DFT results

BaLaNO (Pca21) / r2SCAN / hole mass (harmonic mean over directions) 1.721 m_e
Ni2Ge3O8 (C2/m), (110) surface, 4.9 Å film / PBEsol / electron affinity 5.66 eV
(001)-oriented I<sub>5</sub>LiNa<sub>4</sub> surface (Immm), 11.2 Å thick / PBEsol / ionization energy 5.59 eV
Al<sub>2</sub>As<sub>2</sub>InN (I-4m2), neutral N-site vacancy (VN), 30 atoms/cell / r2SCAN / mean outward shift of the defect site's first shell of neighbours 0.243 Å / largest shift of a host atom 0.285 Å
As<sub>2</sub>CaCu<sub>6</sub> (P4/mmm), neutral Cu-site vacancy (VCu) (14-fold site), vs. pure elements, 36 atoms/cell / PBEsol / formation energy 1.17 eV
Au<sub>2</sub>Cs<sub>2</sub>S<sub>4</sub>Sn (Fddd), neutral H in an interstitial position (H<sub>i</sub>), 36 atoms/cell / PBEsol (remark: doubtful: it relaxed to a cell whose proportions differ from the given one's by over 8%) / calculated widest gap near the Fermi level 0.893 eV / calculated gap between filled and empty levels 0.066 eV
In<sub>2</sub>PdY<sub>6</sub> (P-62m), neutral In self-interstitial (In<sub>i</sub>), 27 atoms/cell / HSE06 / density of states within about 0.4 eV of the Fermi level 0.726 states/eV per atom
In2Se (P63/mmc), neutral Se vacancy, 24-atom cell, In-rich / optB88-vdW / formation energy 1.14 eV
ClH<sub>4</sub>IO<sub>2</sub>V (Cm) / PBEsol (remark: not the ground state) / magnetic moment 0.33 μB per atom
trigonal rubidium lithium rhodium hydride (Rb2LiRhH6) (P-3m1), (11-20) facet, 5.9 Å thick film / PET-OMat-S (machine-learned potential) / surface energy 0.26 J/m²
(10-10)-oriented InNi<sub>2</sub>Y surface (P6<sub>3</sub>/mmc), 11.3 Å thick / r2SCAN / surface energy 1.67 J/m²
calcium ferrate(IV) (Pnma), (100) slab, 10.5 Å thick / mBEEF / density of states within about 0.2 eV of the Fermi level 0.100 states/eV per atom / spin polarisation near the Fermi level 87.88 % / largest spin moment on one atom 3.409 μB
Ba<sub>3</sub>O<sub>9</sub>SnTi<sub>2</sub> (P-3m1), neutral O-site vacancy (VO) (next to 1 Sn and 1 Ti), vs. pure elements, 30 atoms/cell / HSE06 (remark: doubtful: it includes the strain energy of another functional's geometry) / formation energy 3.88 eV
perovskite zinc metagermanate (Pnma), Sn atom occupying a Zn lattice site (SnZn), 1 out of 8 / r2SCAN / substitution energy 3.21 eV
ILaO<sub>4</sub>SbY (I4/mmm) / PBEsol / energy of mixing from LaY2O4I and LaSb2O4I in the P4/mmm structure -37.53 meV/atom / hole mass (harmonic mean over directions) 2.607 m_e
SrAlSiH (P3m1), (11-20) surface, 12.6 Å film / HSEsol / calculated band gap 1.12 eV; vs experimental value: bulk SrAlSiH (P3m1): optical gap 0.63 eV (at an unstated temperature, by optical absorption)